GGA-PBE run on In6PAs3Sb2 [Pmm2] finished: computed electronic band gap = 0.00 eV
MACE-MPA-0 (machine-learned potential) run on molybdenum diboride [P63/mmc] finished: volume per atom = 9.2 Å³/atom; vs measured: MoB2 (P6/mmm): volume 8.14 Å³/atom (diffraction)
WC run on Cs2HgInBr6 [P4/mmm] (remark: doubtful) finished: mean density of states in a window of roughly ±0.2 eV centred on EF = 0.107 states/eV per atom
GGA-PBEsol run on Al4NiCo2Ir [Pmmm], ε_biax = -0.75% in the (001) plane finished: volume per atom = 12.0 Å³/atom
mBJ run on Ta2YLuO8 [P2] finished: me* = 2.35 mₑ
PBE+U run on CoScCsF6 [Imma] finished: highest spin moment of any atom = 2.790 μ_B
MACE-MPA-0 (machine-learned potential) run on lutetium tantalate [Pnc2] finished: volume per atom = 12.7 Å³/atom; vs measured: LuTaO4 (P2/c): volume 11.92 Å³/atom (diffraction)
SevenNet-0+D3(BJ) (machine-learned potential) run on ordered Na0.5Li0.5TaO3 [Pmm2] finished: softest optical mode frequency at q = 0 (negative if unstable) = 69.38 cm-1
GGA-PBEsol run on AlInCu [Amm2], +1.5% uniaxial deformation along [100] finished: mean density of states in a window of roughly ±0.4 eV centred on EF = 0.341 states/eV per atom
r2SCAN meta-GGA run on AlFeO3 [R32], at 2 gigapascals finished: total magnetic moment per atom = 0.00 μB per atom; vs measured: AlFeO3 (orthorhombic, Pna21) at ambient pressure: saturation moment per atom 0.08 μB (powder, approximate, spontaneous magnetization per Fe)
DFT-LDA run on CrMoSr2O6 [P4/mmm], ε_biax = -1% in the (001) plane (remark: not the ground state) finished: mean density of states in a window of roughly ±0.2 eV centred on EF = 0.422 states/eV per atom, spin polarization P close to the Fermi level = 45.63 %, highest spin moment of any atom = 2.004 μ_B, half-trace of the in-plane stress tensor (compression negative) = -4.319 GPa
r2SCAN meta-GGA run on zinc-blende GaP [F-43m] finished: bulk modulus K = 90 GPa; vs measured: bulk modulus 88 GPa (zincblende)
HSE06@PBE run on rock-salt cesium chloride [Fm-3m], at 3 gigapascals finished: computed electronic band gap = 6.44 eV; vs measured: CsCl (Pm-3m) at ambient pressure: band gap 8.3 eV
PET-MAD-S 1.6 (machine-learned potential) run on Ru2MoTi [P4/mmm] finished: volume per atom = 14.6 Å³/atom
GGA-PBE run on NbSi2C3 [P3m1], ε_biax = -2.4% in the (11-20) plane finished: computed electronic band gap = 0.00 eV
GGA-PBEsol run on alpha-Cs3Sb2Cl9 [P321], at 2 GPa finished: me* = 0.42 mₑ
GGA-PBE run on Nb2ZrSnS8 [P3m1] finished: mean density of states in a window of roughly ±0.4 eV centred on EF = 0.342 states/eV per atom
DFT-LDA run on TiMo3Al2C2 [P3m1] (remark: doubtful: the k-mesh, or the interpolation on it, may be too coarse) finished: mean density of states in a window of roughly ±0.2 eV centred on EF = 0.367 states/eV per atom
SCAN run on cubic lead titanate, Pmmm initial structure finished: ΔE relative to P4mm = 28.65 meV per atom
GGA-PBE run on cadmium metastannate [R32] finished: computed electronic band gap = 0.37 eV; vs measured: CdSnO3 (Pnma): band gap 3.0 eV (powder)
CHGNet 0.3.0 (machine-learned potential) run on IrSrPb2O6 [Fm-3m] finished: volume per atom = 15.8 Å³/atom
rigid-ion Morse (force field) run on magnesium ferrite [I41/amd], -0.8% uniaxial deformation along [100] (remark: doubtful) finished: E(ε) − E(0) = 0.419 meV per atom, uniaxial normal stress (compression negative) = -1.594 GPa
GGA-PBEsol run on AlCu3Pd3Fe [P-4m2], ε_biax = +1.6% in the (001) plane finished: lattice strain perpendicular to the (001) planes = -1.998 %
rev-vdW-DF2 run on scheelite hafnium germanate, ε_biax = +1.5% in the (001) plane finished: computed direct band gap = 4.089 eV